Simulation summary

Compound & Space group & System & Theory & Remark & Result & experiment \\
\hline
HfZrSe4 & P-3m1 & - & PBE+D3(BJ) & - & cell length a 3.726 Å; c-axis length 12.10 Å & - \\
calcium chloride CaCl2 & #225 & (110)-oriented surface, film 4.7 angstroms in thickness & PBE & doubtful: it includes the strain energy of another functional's geometry & surface energy per unit area 0.14 J m⁻² & - \\
magnesium zinc oxide MgZnO2 & #156 & neutral O vacancy (V_O) (next to 1 Mg and 3 Zn), supercell size: 36 atoms & PBE0@PBE & - & calculated largest gap near E_F 3.793 eV; calculated E_gap (HOMO-LUMO) 3.793 eV & Mg0.5Zn0.5O (alloy): band gap = 4.5 eV (film, metastable solid solution) \\
Cd5S2SeTe2 & #8 & neutral Se antisite on the S site (Se_S) (site 1 of 2), 30-atom cell, chemical potentials of the pure elements & r2SCAN & - & E_form -0.02 eV & - \\
WSeTe & #164 & freestanding sheet, 1 monolayer & PBE+D3(BJ) & - & heat of formation -0.16 eV per atom & - \\
tantalum niobium carbide TaNb2C3 & #71 & - & WC & - & electronic density of states near the Fermi level (within about 0.2 eV) 0.337 states/eV per atom & - \\
Zr4CN3 & #221 & - & MACE-MPA-0 (machine-learned potential) & - & bulk elastic modulus 246 GPa & - \\
gallium aluminum arsenide Ga2AlAs3 & #44 & (100)-oriented surface, film 8.1 angstroms in thickness & PBE & - & mean nearest-neighbour distance 2.471 Å; film thickness t from the outermost nuclear positions 6.625 Å; closest atom–atom distance 2.449 Å & - \\
indium gallium nitride InGaN2 & #156 & (11-20)-oriented surface, film 8.4 angstroms in thickness & HSE06@PBE & - & calculated E_gap 1.70 eV & In0.5Ga0.5N (alloy, wurtzite, P63mc): band gap = 1.75 eV (film, 295 K, optical absorption) \\
Pb3SeTe2 & #139 & - & LAK & - & calculated E_gap 0.84 eV & - \\
α-NaFeO2-type SrHfN2 & #166 & neutral native Sr interstitial (Sr_i), 28-atom cell, chemical potentials of the pure elements & RPBE & doubtful: it includes the strain energy of another functional's geometry & E_form 10.28 eV & - \\
TiCrBr5Cl & - & sheet & PBE & - & ionisation energy 4.96 eV & - \\
Ba4Cl5F3 & Pm & - & RPBE+D3 & doubtful: it includes the strain energy of another functional's geometry & mixing energy relative to BaF2 and BaCl2 in the Pnma structure 24.36 meV per atom & - \\
TiSiC2 & P3m1 & - & PBE & - & calculated largest gap near E_F 1.129 eV; calculated E_gap (HOMO-LUMO) 1.129 eV & - \\
PtAs2 & Pa-3 & - & PBE & - & longitudinal sound speed in the polycrystalline material 4.894 km/s; polycrystalline transverse sound velocity 2.843 km/s; Debye temperature from elastic wave velocities 354.1 K & Debye temperature = 325 K (approximate) \\
β-Y2Si2O7 & C2/m & (110) surface, 5.4 Å film & HSE06@PBE & - & EA 2.01 eV & - \\
InAlP2 & Cm & (010) surface, 10.0 Å film & PBEsol & - & mean nearest-neighbour distance 2.394 Å; film thickness t from the outermost nuclear positions 8.608 Å; closest atom–atom distance 2.313 Å & - \\
tin copper oxide SnCuO2 & #99 & - & LDA & doubtful: it relaxed to a cell whose proportions differ from the given one's by over 8% & cell volume per atom 13.6 Å^3/atom & - \\
Cr-Co compound CrCo & - & (110)-oriented slab, slab thickness ca. 9 Å, Miller indices {100} in the underlying cubic lattice, W substitution at the outermost Cr positions & PBE & - & electronic density of states near the Fermi level (within about 0.2 eV) 1.156 states/eV per atom & - \\
VSnS4 & P2/m & - & vdW-DF-cx & - & magnetic moment 0.11 μB/atom & - \\
Hg2Zn2Se2TeS & #160 & - & HSE03 & - & calculated E_gap 0.43 eV & - \\
bismuth niobium telluride BiNbTe4 & #31 & (100)-oriented surface, film 7.6 angstroms in thickness & PBEsol & - & calculated E_gap 0.31 eV & - \\
beta-Lu2Si2O7 & - & (110)-oriented surface, film 10.6 angstroms in thickness & PW91 & - & calculated smallest valence-to-conduction band gap at the same k-point 4.194 eV & bulk Lu2Si2O7 (C2/m): optical gap = 7.15 eV (10 K, exciton peak in synchrotron VUV luminescence excitation) \\
calcium cadmium bismuth fluoride CaCdBiF & #129 & substitutional Te impurity at the Bi site (Te_Bi), substitution level 1/8 & r2SCAN+D4+SOC & doubtful: it includes the strain energy of another functional's geometry & substitution energy E_sub -0.38 eV & - \\